Simulation summary

triclinic Pr2B4O8ICl (space group P-1, No. 2)
functional: r2SCAN+rVV10
bulk elastic modulus: 79 GPa

orthorhombic CuFeO(AsO4) (space group Pnma, No. 62)
functional: r2SCAN+U
bulk elastic modulus: 130 GPa

orthorhombic manganese iron germanide MnFe2Ge2 (space group Pmma, No. 51)
functional: r²SCAN
bulk elastic modulus: 111 GPa

ScMnCoSi2 (space group P4/nmm)
functional: r²SCAN
bulk elastic modulus: 151 GPa

orthorhombic bismuth platinum rhodium oxide BiPtRh2O6 (space group Cmmm, No. 65)
functional: r²SCAN
bulk elastic modulus: 214 GPa

GaBi (space group Pnnm)
functional: r2SCAN+rVV10
bulk elastic modulus: 34 GPa

tetragonal Ba2V5SbAs4 (space group I4/m, No. 87)
functional: r²SCAN
bulk elastic modulus: 45 GPa

trigonal Hf2V intermetallic (space group P-3m1, No. 164)
functional: r2SCAN+D4
bulk elastic modulus: 107 GPa

trigonal MnGaAlTe3Se (space group P3m1, No. 156)
functional: r2SCAN+rVV10
bulk elastic modulus: 32 GPa

trigonal InAl2BS6 (space group P3_1, No. 144)
functional: r²SCAN
bulk elastic modulus: 42 GPa

monoclinic copper manganese oxide CuMn2O3 (space group C2/m, No. 12)
functional: r2SCAN+U
bulk elastic modulus: 132 GPa

α-manganese arsenide (space group P6_3/mmc, No. 194)
functional: r²SCAN
bulk elastic modulus: 70 GPa
experiment: bulk modulus = 28.8 GPa (single crystal, Reuss value from compliances measured by Dörfler and Bärner)

Mn3GaO6 (space group Ia-3)
functional: r2SCAN+U
bulk elastic modulus: 190 GPa

LiVPO4 (space group Pnma)
functional: r2SCAN+U
bulk elastic modulus: 99 GPa

YMgCo2 (space group Pmma)
functional: GGA-PBEsol
bulk elastic modulus: 81 GPa

AlBrF4 (space group P21/c)
functional: r²SCAN
bulk elastic modulus: 38 GPa

tetragonal magnesium manganese zinc germanide MgMn2ZnGe2 (space group P4mm, No. 99)
functional: r²SCAN
bulk elastic modulus: 70 GPa

monoclinic BaC2O4·H2O (space group C2/m, No. 12)
functional: r2SCAN+rVV10
bulk elastic modulus: 49 GPa

rhombohedral Co3Ni4Cu intermetallic (space group R-3m, No. 166)
functional: r²SCAN
bulk elastic modulus: 210 GPa

rhombohedral Bi3SbTe6 (space group R-3m, No. 166)
functional: r2SCAN+rVV10
bulk elastic modulus: 30 GPa

tetragonal rhodium tantalum oxide RhTaO4 (space group I4_1md, No. 109)
functional: r²SCAN
bulk elastic modulus: 249 GPa

rhombohedral cesium manganese chloride Cs4MnCl6 (space group R-3c, No. 167)
functional: r2SCAN+U+rVV10
bulk elastic modulus: 18 GPa

tetragonal nickel molybdenum oxide Ni2MoO5 (space group I4_1/amd, No. 141)
functional: r²SCAN
bulk elastic modulus: 130 GPa

cubic Tb4CoCd intermetallic (space group F-43m, No. 216)
functional: r²SCAN
bulk elastic modulus: 60 GPa